First-principles data

Fe2Al (P-3m1, #164)
functional: DFT (LDA)
bulk modulus K: 184 GPa

Nb6Fe7 (R-3m), on the lattice of Nb6V7
functional: DFT-r2SCAN
magnetic moment: 1.2 Bohr magnetons per atom

MnSTe (F-43m)
functional: PBEsol0
volume per atom: 18 Å3/atom

Co2RhNi2Al5 (P4mm, #99)
functional: DFT-PBEsol
crystallographic density Dx: 6.625 g cm⁻³
mean NN distance: 2.474 Å
cell parameter a: 2.885 Å
lattice parameter c: 14.25 Å
mean distance between the rhodium site and the 14 closest atoms: 2.703 Å

SrAgTeBr (P4/nmm, #129)
functional: DFT-HSE06
formation energy per atom: -1.4 eV atom⁻¹

Ir7Sn (Fm-3m, #225)
functional: revTPSS
density of states N(E) averaged over approximately EF ± 0.2 eV: 0.780 states/eV per atom

NaSrRhF6 (P312, #149), biaxially strained by +0.8% in the (0001) plane
functional: TPSS
calculated energy gap: 2.4 eV

Ca2BiNbO6 (C2/m, #12)
functional: DFT-PBEsol
formation energy per atom: -2.6 eV atom⁻¹

Co4N (Pm-3m)
functional: DFT-PBEsol
cell parameter a: 3.669 Å
crystallographic density Dx: 8.394 g cm⁻³
mean NN distance: 1.987 Å
d_min(N–first shell): 1.835 Å
maximum distance from N to its first-shell neighbors: 1.835 Å
expt.: a = 3.738 Å

Ti2GaC MAX phase, -1.2% [0001] uniaxial strain
functional: DFT (LDA)
calculated energy gap: 0.0 eV

FeNiCu2 (I-4m2, #119), using the FePtCu2 cell parameters
functional: DFT (LDA)
calculated energy gap: 0.0 eV

Fe3Ni4 (R3)
functional: DFT-HSE06
magnetic moment: 1.8 Bohr magnetons per atom

Cu3AsSe3 (R3c)
functional: DFT-PBEsol
remark: doubtful: the gap is so narrow that the bands may be inverted
hole eff. mass (directional harmonic avg.): 1.103 m₀

Pt2Pd3Cu (P4/mmm, #123)
functional: DFT-PBEsol
lowest ω_opt(Γ) (< 0 if imaginary): 64.28 cm⁻¹

NaLaO2 (I41/amd, #141)
functional: DFT-r2SCAN
calculated minimum direct energy gap: 3.785 eV

Ru13Sn3 (Pm-3m, #221)
functional: DFT-PBEsol
formation energy per atom: 0.4 eV atom⁻¹

ordered PbS0.2Se0.8 (Immm, #71)
functional: N12-SX
calculated energy gap: 0.9 eV

MnIn2S2Se2 (C2), spins 120° spiral
functional: DFT-HSE06
calculated energy gap: 2.1 eV

CsCl3 (R-3m, #166)
functional: DFT-r2SCAN
remark: doubtful
hole eff. mass (directional harmonic avg.): 2.190 m₀

Hf2NiCu3AlGa (P3m1), +2.25% biaxial strain in the (0001) plane, other dimensions held
functional: DFT-r2SCAN
density of states N(E) averaged over approximately EF ± 0.4 eV: 0.397 states/eV per atom
average in-plane normal stress (+ tensile, − compressive): 7.452 GPa

Hf2Zr2CN3 (P3m1, #156), under 1.5 GPa pressure
functional: r²SCAN+rVV10
density of states N(E) averaged over approximately EF ± 0.2 eV: 0.244 states/eV per atom

Ba4Zr3O10 (I4/mmm, #139)
functional: r²SCANh
calculated minimum direct energy gap: 4.701 eV

Cd2HfTiO6 (R3), +3% uniaxial strain along [0001]
functional: mBJ
remark: doubtful
hole eff. mass (directional harmonic avg.): 2.128 m₀

Au2CdGeS3Se (Cm)
functional: DFT-r2SCAN
formation energy per atom: -0.3 eV atom⁻¹

C6H5FN2 (P-1, #2), under 3 GPa pressure
functional: rVV10
volume per atom: 9 Å3/atom

Mn14CrCo (P4/mmm), at 16 GPa
functional: DFT-r2SCAN
cell parameter a: 4.847 Å
lattice parameter c: 6.807 Å
crystallographic density Dx: 9.139 g cm⁻³
mean NN distance: 2.407 Å
d_min(Cr–first shell): 2.423 Å
maximum distance from Cr to its first-shell neighbors: 2.430 Å

Ti2Cu3Ru (Cmmm, #65)
functional: BEEF-vdW
volume per atom: 14 Å3/atom

ZrTa7 (P4/mmm, #123)
functional: MACE-MPA-0 (machine-learned potential)
modulus of rigidity (Hill average): 26.77 GPa
E_VRH: 76.25 GPa
single-crystal elastic constant C11: 215.6 GPa
single-crystal elastic constant C12: 149.5 GPa
single-crystal elastic constant C13: 150.9 GPa
single-crystal elastic constant C33: 184.1 GPa

Mg5ZnSe3Te3 (P3m1, #156), biaxially strained by -1.5% in the (11-20) plane
functional: TPSSh
calculated energy gap: 2.5 eV

CaUSi4 (C2/c, #15)
functional: DFT-PBEsol
formation energy per atom: -0.3 eV atom⁻¹

Hf4C2AsS (P-6m2, #187), +1% [0001] uniaxial strain
functional: DFT-r2SCAN
volume per atom: 15 Å3/atom

YNiCu (Pmma, #51)
functional: DFT-PBEsol
bulk modulus K: 98 GPa